Simulation summary

Compound  Space group  Method  Remark  Result  experiment
SrCa2F6  I4/mmm  r2SCAN meta-GGA  -  bandgap pressure coefficient αP 60.2 meV/GPa; theoretical derivative of the band gap with respect to ln V -5.05 eV; theoretical V(∂Eg^dir/∂V) -5.12 eV; bulk modulus B 83.8 GPa  -
monoclinic alite (C3S)  Cm  r2SCAN meta-GGA  -  bandgap pressure coefficient αP 30.7 meV/GPa; theoretical derivative of the band gap with respect to ln V -2.75 eV; theoretical V(∂Eg^dir/∂V) -2.75 eV; bulk modulus B 89.8 GPa  -
Ruddlesden–Popper Ba3Sn2O7  -  r2SCAN meta-GGA  -  bandgap pressure coefficient αP 73.8 meV/GPa; theoretical derivative of the band gap with respect to ln V -9.26 eV; theoretical V(∂Eg^dir/∂V) -9.06 eV; bulk modulus B 125 GPa  -
Cu6NbVSe8  P-42m  r2SCAN meta-GGA  -  bandgap pressure coefficient αP 15.3 meV/GPa; theoretical derivative of the band gap with respect to ln V -0.59 eV; bulk modulus B 38.9 GPa  -
Cu2Sc2Ge4O13  P2_1/m  r2SCAN meta-GGA  -  bandgap pressure coefficient αP -1.1 meV/GPa; theoretical derivative of the band gap with respect to ln V 0.09 eV; theoretical V(∂Eg^dir/∂V) -0.13 eV; d(log moment)/d(log volume) -0.07; bulk modulus B 76.7 GPa  -
pyrochlore Er2V2O7  -  r2SCAN+U  4f levels left out; 4f moments left out  bandgap pressure coefficient αP -1.2 meV/GPa; theoretical derivative of the band gap with respect to ln V 0.26 eV; theoretical V(∂Eg^dir/∂V) -0.38 eV; d(log moment)/d(log volume) 0.48; bulk modulus B 219 GPa  -
2H-copper(I) gallium oxide  -  r2SCAN meta-GGA  -  bandgap pressure coefficient αP 27.4 meV/GPa; theoretical derivative of the band gap with respect to ln V -4.56 eV; theoretical V(∂Eg^dir/∂V) -5.39 eV; bulk modulus B 166 GPa  CuGaO2 (delafossite, R-3m): bulk modulus = 202 GPa (powder)
MgCo2Ga2  P4/m  r2SCAN meta-GGA  -  bandgap pressure coefficient αP -21.5 meV/GPa; theoretical derivative of the band gap with respect to ln V 2.49 eV; theoretical V(∂Eg^dir/∂V) 1.76 eV; d(log moment)/d(log volume) 2.01; bulk modulus B 116 GPa  -